Calculated properties

Within PBE, B substituting for Si (site 2 of 2) in GeSi5N8 (space group I-4) (1 in 10) is found to have a calculated widest gap near the Fermi level of 3.572 eV and a calculated gap between filled and empty levels of 0.000 eV. A Ti_{Al} center (next to 4 P) in tetragonal ordered AlP0.5As0.5 (space group P-4m2) (1 out of 16) was studied in PBE, where its net spin moment of the cell equals 1 μB and its largest spin moment on one atom equals 0.680 μB. Within PBEsol+U, a Si_{Ga} center in rhombohedral GaFeO3 (space group R32) (1 out of 8) (remark: not the ground state) is found to have a net spin moment of the cell of 39 μB and a largest spin moment on one atom of 4.221 μB. Within PBE, a P_{B}^{×} center (site 2 of 2) in trigonal AlB2P3 (space group P3m1) (24-atom supercell) is found to have a calculated gap between filled and empty levels of 0.000 eV. Within r2SCAN+rVV10, a Br_{S} center (site 2 of 3) in wurtzite-stannite Cu2CdGeS4 (space group Pmn21) (x_Br = 12.5%) is found to have a largest spin moment on one atom of 0.213 μB. Within HSE06@PBE, the (11-20) face of rhombohedral ordered Mg0.5Zn0.5O (space group R3m) (thickness t = 6.5 Å) is found to have a calculated smallest direct gap of 3.866 eV. In the lab, Mg0.5Zn0.5O (alloy, P63mc) shows a band gap of 4.5 eV (film). monoclinic ordered CsGeBr1.5I1.5 (space group Cm) was studied in r2SCAN+D3(BJ), where its calculated widest gap near the Fermi level equals 0.597 eV and its calculated gap between filled and empty levels equals 0.597 eV. A C_{N} center (next to 3 Al and 3 Sc) in trigonal YScAlN3 (space group P3m1) (1 out of 12) was studied in PBE, where its net spin moment of the cell equals 0.958 μB. Within PET-OMAD-S (machine-learned potential), the (110) face of half-Heusler MgCuSn (thickness t = 4.4 Å) is found to have a surface energy of 0.92 J/m2. The (100) face of tetragonal SrAgSF (space group P4/nmm) (thickness t = 6.1 Å) was studied in HSE06@PBE, where its calculated band gap equals 1.62 eV. Within PBE, the (10-10) face of hexagonal WAs (space group P63mc) (thickness t = 10.5 Å) is found to have a surface energy of -0.36 J/m2. A V_{As}^{×} center (site 1 of 4) in monoclinic ordered GaP0.2As0.8 (space group Cm) (30-atom supercell) was studied in HSE06, where its calculated widest gap near the Fermi level equals 0.829 eV and its calculated gap between filled and empty levels equals 0.000 eV. As measured, undoped GaP0.2As0.8 (alloy, F-43m) has a band gap of 1.62 eV (300 K).